Simulation summary

SrAg2PbCl6 [R-3, no. 148] by PET-OMat-S (machine-learned potential) (remark: without LO-TO splitting) -> ω_max(Γ) 216 cm-1
AlB4N3P2 [Imm2, no. 44] by vdW-DF-cx -> cell volume per atom 9 A^3/atom
SrCaSb [I4/mmm, no. 139], under an applied pressure of 6 GPa by vdW-DF-C09 -> cell volume per atom 29 A^3/atom
YScCu2Te4 [P2/m, no. 10] by evGW0@r²SCAN -> calculated smallest direct gap 1.487 eV
TaNb2N [Cmmm], on the lattice of TaCr2N by MS1 -> N(E) within ~0.2 eV of EF 0.513 states/eV per atom, ⟨vF⟩ 5.115 10⁵ m/s
CsAgSnCl6 [P312, no. 149], applied [11-20]–[1-100] shear of +6.75% by DFT (r2SCAN) (remark: without LO-TO splitting) -> ω_max(Γ) 298 cm-1
MgO2 [Pa-3, no. 205] by hybrid DFT (HSE06) -> calculated band-gap energy 6.4 eV [lab value: MgO2 (Pa-3): optical gap 4.41 eV (nanostructure, UV-Vis absorption)]
LaY2Cu [P4/mmm, no. 123] by DFT-LDA (remark: doubtful: it relaxed to a cell whose proportions differ from the given one's by over 8%) -> cell volume per atom 25 A^3/atom
SrAlSnH [P3m1] by PBEsol on HSE06 bands with spin–orbit coupling (remark: doubtful) -> 300 K hole mobility along the crystallographic c axis 176.5 cm² V⁻¹ s⁻¹
GaAlN2 [R3m, no. 160], +2% isotropic strain within the (10-10) plane by DFT (r2SCAN) -> calculated smallest direct gap 2.715 eV
TiIrPt [P6_3/mmc, no. 194] by hybrid DFT (HSE06) -> N(E) within ~0.2 eV of EF 0.446 states/eV per atom
TaCoIrAl [Pmmm] by MACE-MPA-0 (machine-learned potential) -> cell volume per atom 14 A^3/atom